SnAu2MgSSe3 (Cm) was studied in BEEF-vdW, where its volume equals 27.7 A^3/atom.
ordered AuBr1.5Cl0.5 (Pm) was studied in HSE06+D3(BJ), where its volume equals 27.1 A^3/atom.
Within optB88-vdW, Ba2CuZnAl2 (P-6m2) is found to have a volume of 29.3 A^3/atom.
TlAgSe2 (R-3m) (+2.4% biaxial strain in the (11-20) plane) was studied in PET-MAD-S 1.6 (machine-learned potential), where its volume equals 23.9 A^3/atom. Experimentally, unstrained TlAgSe2 (P-31m) has a volume of 28.01 Å³/atom (diffraction).
Within r²SCAN+rVV10, VCo2Si3 (P-4m2) is found to have a volume of 12.8 A^3/atom.
Within DFT-LDA, PtNa2Se2 (Cmc21) is found to have a volume of 21.1 A^3/atom.
Within HSEsol, ordered Mg0.25Cd0.75Se0.25Te0.75 (P3m1) is found to have a volume of 32.2 A^3/atom.
Within MACE-MPA-0 (machine-learned potential), BaAl2Si2O8 (P-3) is found to have a volume of 15.1 A^3/atom. In the lab, BaAl2Si2O8 (P21/c) shows a volume of 14.31 Å³/atom (diffraction).
Within DFT (PBEsol), Y2Ni2Te (P-6m2) is found to have a volume of 21.5 A^3/atom.
Al3GaN3As (Pm) was studied in AM05, where its volume equals 13.2 A^3/atom.
Within rev-vdW-DF2, N (Immm) (at 1.5 GPa) is found to have a volume of 16.9 A^3/atom.
CdSb2PbO6 (R3) was studied in DFT (r2SCAN), where its volume equals 16.6 A^3/atom.
Y5Sc3O4 (C2) was studied in DFT (r2SCAN), where its volume equals 18.5 A^3/atom.
Within PET-OMat-S (machine-learned potential), WNb (P21/m) is found to have a volume of 17.1 A^3/atom.
Within DFT (PBEsol), V2CO (I41/amd) is found to have a volume of 8.9 A^3/atom.
InAg2Ca (Fm-3m) was studied in DFT (PBEsol), where its volume equals 20.8 A^3/atom.
ordered SnS0.8Se0.2 (R-3m) was studied in DFT-LDA, where its volume equals 23.6 A^3/atom.
Within hybrid DFT (HSE06), PbNiPtCd (F-43m) is found to have a volume of 17.5 A^3/atom.
ZnNa2SiS2Se2 (Fmm2) (+1.2% biaxial strain in the (010) plane) was studied in SCAN+rVV10, where its volume equals 24.1 A^3/atom.
4H(a)-tantalum diselenide (-3% biaxial strain in the (0001) plane) was studied in HSE06+D3(BJ), where its volume equals 19.3 A^3/atom. In the lab, unstrained TaSe2 (P63/mmc) shows a volume of 21.67 Å³/atom (diffraction).
Within DFT (PBEsol), Fe3VZr2 (R-3m) (at 4 GPa) is found to have a volume of 13.7 A^3/atom.
Within DFT (r2SCAN), Mo4Nb (R-3m) is found to have a volume of 16.0 A^3/atom.
Within N12, rock salt quicklime (Fm-3m) (-1.6% biaxial strain in the (111) plane) is found to have a volume of 13.1 A^3/atom. As measured, unstrained CaO (Fm-3m) has a volume of 13.91 Å³/atom (diffraction).
Within PBEsol+D3(BJ), ordered Mg0.5Zn0.5SnAs2 (I-4) is found to have a volume of 26.0 A^3/atom.